First-principles data

crystal; space group; observed; theory; remark; result
Co2Ge3Sm3; Cmcm; -; PBEsol+DMFT at 600 K with a fixed double counting, paramagnetic; "4f levels left out; 4f moments left out"; "PM-state E_gap (DMFT) 0.0 eV; mass renormalisation factor within DMFT 1.41; DMFT electronic specific heat coefficient per formula unit 26.5 mJ/(mol K²); instantaneous local moment (DFT+DMFT) 1.495 μB; DMFT local moment m_loc on long timescales 0.38 μB"
CuFe2Ge2; Pmma; band gap = 0 eV (a metal, no gap); r2SCAN+DMFT at 600 K with a fixed double counting, paramagnetic; -; "PM-state E_gap (DMFT) 0.0 eV; largest single-axis instantaneous local moment from dynamical mean-field theory 1.94 μB; largest long-lived local moment of the paramagnet along a single axis from dynamical mean-field theory 0.90 μB"